Simulation summary

r2SCAN run on rhombohedral barium iron oxide Ba3FeO4 (space group #167) finished: largest spin moment on one atom = 3.213 μB
B3LYP run on cubic barium titanium tin oxide Ba2TiSnO6 (space group #225), Ti_{i}^{0}, simulation box of 40 atoms finished: theoretical gap between filled and empty levels = 1.730 eV, net spin moment of the cell = 2 μB, largest spin moment on one atom = 0.787 μB
HSEsol run on barium indium oxide Ba4InO, (001) film, thickness t ≈ 9 Å (ordered-cell indices), Ca substitution at the outermost Ba sites finished: work function = 2.6 eV
MACE-MPA-0 (machine-learned potential) run on rhombohedral Ge2SeTe (space group #160) finished: bulk modulus = 30 GPa; vs expt.: Ge2SeTe (alloy, R3m): bulk modulus 43 GPa (synchrotron powder XRD in a diamond anvil cell)
HSE06 run on orthorhombic magnesium zinc nickel oxide Mg2ZnNiO4 (space group #65) (remark: not the ground state) finished: shear modulus (Hill average) = 110.2 GPa, Young's modulus (Hill average) = 275.4 GPa, largest spin moment on one atom = 1.724 μB, energy of mixing from Mg3NiO4 and Zn3NiO4 in the Cmmm structure = -3.361 meV/atom, Poisson's ratio (Hill average) = 0.250, longitudinal speed of sound in a polycrystal = 7.929 km/s
SCAN+rVV10 run on cubic intermetallic CoNiCuAl (space group #216) finished: theoretical band gap = 0.0 eV
HSE06 run on monoclinic MgZnSi2O6 (space group #15), (001) slab, film 7.4 angstroms in thickness finished: mean distance to the nearest neighbour = 1.690 Å, distance between the film's outermost nuclei = 6.350 Å, shortest distance between two atoms = 1.548 Å
r2SCAN run on tetragonal copper manganese selenide Cu4MnSe4 (space group #121), V_{Mn}^{0}, simulation box of 36 atoms finished: mean outward shift of the defect site's first shell of neighbours = -0.059 Å, largest shift of a host atom = 0.134 Å
AM05 run on HfTa2WC4 (space group R3m), Zr substituting for Ta (site 3 of 4), 6.25% Zr (remark: doubtful: the cells may differ in a second way, such as a distortion that only some of them made, so their differences needn't come from the stated change) finished: density of states within about 0.4 eV of the Fermi level = 0.281 states/eV per atom
PBEsol run on orthorhombic hafnium cobalt germanide HfCoGe (space group #62), (001) slab, film 10.7 angstroms in thickness finished: work function = 3.8 eV
rVV10 run on monoclinic tantalum ruthenium selenide Ta3RuSe8 (space group #8), Sb_{Se} (site 3 of 4), 1 out of 16 (remark: doubtful: it relaxed to a cell whose proportions differ from the given one's by over 8%) finished: density of states within about 0.4 eV of the Fermi level = 0.497 states/eV per atom
mBEEF run on FrZnI3 (space group Cmc21), (010) surface, 7.4 Å film (remark: doubtful: it includes the strain energy of another functional's geometry) finished: surface energy = 0.1 J/m²
PBEsol+DMFT run on Fe13Ge3 (space group Pm-3m), Cr substituting for Fe (site 2 of 4), 1 in 26 finished: largest lasting moment of a d shell in the paramagnet = 2.434 μB, largest instantaneous moment of a d shell = 2.659 μB
PBEsol run on MnRh5In4 (space group P4/mmm), (110) surface, 6.7 Å film finished: surface energy = 1.5 J/m²
PBEsol run on Al6C3N2 (space group R-3m), As substituting for Al (next to 3 C), 1 in 18 (remark: doubtful: the moment doesn't fit the electron count, so bands are partly filled on this k-mesh) finished: net spin moment of the cell = 0.688 μB, largest spin moment on one atom = 0.019 μB
HSE06 run on tetragonal intermetallic ZrRh2Cu (space group #123), V_{Zr}^{0}, 32-atom supercell, referenced to the pure elements (remark: doubtful: it includes the strain energy of another functional's geometry) finished: formation energy = 5.9 eV
r2SCAN run on tetragonal palladium indium antimonide Pd12InSb3 (space group #123), Cd_{Sb} (site 1 of 2), 1 out of 6 finished: lattice constant a = 4.006 Å, lattice constant c = 16.03 Å, mean distance from the doped site to its 12 nearest neighbours = 2.838 Å, change in volume per atom = -0.552 %
PBEsol run on IrCo5Ni4 (space group P3m1) (remark: doubtful) finished: formation energy = 0.1 eV per atom
PBEsol0 run on monoclinic rubidium thorium lead sulfide Rb2ThPbS4 (space group #10), Sr_{Pb}, 1 out of 4 finished: theoretical widest gap near the Fermi level = 3.387 eV, theoretical gap between filled and empty levels = 3.387 eV
SevenNet-0 (machine-learned potential) run on HfSnGe2O8 (space group Pm), S substituting for O (site 6 of 8), 1 in 32 finished: substitution energy = 4.0 eV
PBEsol run on trigonal MnPbTeO6 (space group #149) (remark: not the ground state) finished: lowest optical phonon at the zone centre (negative if imaginary) = 81.60 cm⁻¹
r2SCAN+rVV10 run on monoclinic BaSrGeSe4 (space group #11), In_{Ge}, 1 out of 4 (remark: doubtful: it includes the strain energy of another functional's geometry) finished: substitution energy = 0.3 eV
HSE06 run on Pb6STe5 (space group P-3m1), (10-10) surface, 7.8 Å film finished: theoretical band gap = 1.0 eV
HSE06 run on monoclinic intermetallic RhBi2 (space group #14), (001) slab, film 6.2 angstroms in thickness finished: density of states within about 0.2 eV of the Fermi level = 0.306 states/eV per atom